Benchmark for Sr3GeN3 (R-3)

### Lattice constant a
| source | value | notes |
|---|---|---|
| r2SCAN | 9.676 Å | calculated |
| lab | 9.665 Å | single crystal, single-crystal X-ray diffraction |